PET-OMAD-S (machine-learned potential) predicts that 4H diamond (carbon) has a shear modulus (Hill average) of 482.9 GPa, a Young's modulus (Hill average) of 1052 GPa, an elastic constant C11 of 1100 GPa, an elastic constant C12 of 128.3 GPa, an elastic constant C13 of 42.87 GPa and an elastic constant C33 of 1210 GPa. In experiments on C (diamond, Fd-3m), the shear modulus is 535 GPa (Voigt-Reuss-Hill average) and the Young's modulus is 1200 GPa (approximate value).

DFT-PBEsol gives ZnO (zinc monoxide) (+0.75% biaxial strain in the (0001) plane) a volume of 12 Å³/atom. As measured, unstrained ZnO (P63mc) has a volume of 11.90 Å³/atom (293 K, diffraction).

DFT-PBEsol gives w-boron nitride (+0.75% shear strain between [11-20] and [0001]) a mean electron mass of 0.41 m_e.

DFT-PBEsol gives GaBP2 [P-4m2] a volume of 15 Å³/atom.

PET-MAD-S 1.6 (machine-learned potential) gives rutile-type silicon(IV) oxide (+1% uniaxial strain along [110]) a mean lattice thermal conductivity at 300 K of 67.03 W/(m K), a lattice thermal conductivity across the c axis at 300 K of 51.87 W/(m K), a lattice thermal conductivity along the c axis at 300 K of 97.33 W/(m K) and a mean lattice thermal conductivity at 300 K with a single isotope of each element of 68.25 W/(m K). Experiment gives unstrained SiO2 (P42/mnm) a thermal conductivity of 80 W/(m K) (single crystal, 295 K, time-domain thermoreflectance).

PET-OMAD-S (machine-learned potential) gives MgO (magnesium monoxide) (remark: without LO-TO splitting) a top optical phonon of 399 cm-1. As measured, it has a highest zone-centre phonon of 396 cm⁻¹ (rocksalt, single crystal, 300 K, infrared spectroscopic ellipsometry).

DFT-PBEsol predicts that LuTi3N4 [Pm-3m] has an energy of formation of -1.8 eV/atom.

DFT-PBEsol gives the Ti-Nb-Cu compound TiNbCu2 [Pmmm] (remark: without LO-TO splitting) a top optical phonon of 273 cm-1.

DFT-r2SCAN gives Ti2Cd [I4/mmm] a density of states within about 0.2 eV of the Fermi level of 0.530 states/eV per atom, a mean Fermi velocity of 3.022 10⁵ m/s, a Drude plasma energy (mean over directions) of 3.327 eV, a Drude plasma energy (in the basal plane) of 3.470 eV, a Drude plasma energy (along c) of 3.020 eV and a resistivity times mean free path, ρλ (mean over directions) of 19.09 10⁻¹⁶ Ω m².

DFT-PBEsol predicts that cubic BaF2 [Fm-3m] (remark: without LO-TO splitting) has a top optical phonon of 245 cm-1. When it is measured, the highest zone-centre phonon is 240.9 cm⁻¹ (fluorite, single crystal, 300 K, Raman spectroscopy).

MEAM (force field) gives Li [Im-3m] (-1.5% biaxial strain in the (111) plane) a mean in-plane stress, positive in tension of -0.134 GPa.

MACE-MPA-0 (machine-learned potential) predicts that NiAs-type ScTe [P63/mmc] has a lowest optical phonon at the zone centre (negative if imaginary) of 110.8 cm⁻¹.